ZnAgPd2 in Fm-3m, #225
functional: DFT-LDA
mean atomic volume: 14.2 Å³ per atom

majindeite (Mo3Mg2O8)
functional: r2SCAN meta-GGA
remark: doubtful: the cells may differ in a second way, such as a distortion that only some of them made, so their differences needn't come from the stated change
mean atomic volume: 11.4 Å³ per atom
lab value: volume = 10.93 Å³/atom (293 K, diffraction)

Hg2Be3SSe4 in R3m, #160
functional: HSE06 hybrid DFT
mean atomic volume: 20.9 Å³ per atom

Al2ZnRhSr in I4mm, #107
functional: r2SCAN meta-GGA
mean atomic volume: 20.0 Å³ per atom

GaIr2Mg in P4/mmm, #123, (100) plane strained biaxially by -0.75%
functional: r²SCAN+rVV10
mean atomic volume: 13.8 Å³ per atom

Ge3Si7 in I-4m2
functional: DFT (PBEsol)
mean atomic volume: 20.8 Å³ per atom

LuP2O4Cl in P4/mmm, #123
functional: r²SCAN+D3(BJ)-ATM
mean atomic volume: 12.5 Å³ per atom

Cd2PdCuP2 in P-6m2
functional: r2SCAN meta-GGA
mean atomic volume: 17.6 Å³ per atom

Pd3TaTi4 in P4/mmm, #123
functional: HSE06 hybrid DFT
mean atomic volume: 16.0 Å³ per atom

chalcopyrite InLiTe2 in I-42d, #122
functional: DFT (PBEsol)
mean atomic volume: 32.4 Å³ per atom

Ir2BaAs2 in I4/mmm, #139
functional: DFT (PBEsol)
mean atomic volume: 20.8 Å³ per atom

GaAg in R-3m, #166
functional: DFT (PBEsol)
mean atomic volume: 16.6 Å³ per atom
lab value: GaAg (Pm-3m): volume = 15.94 Å³/atom (diffraction)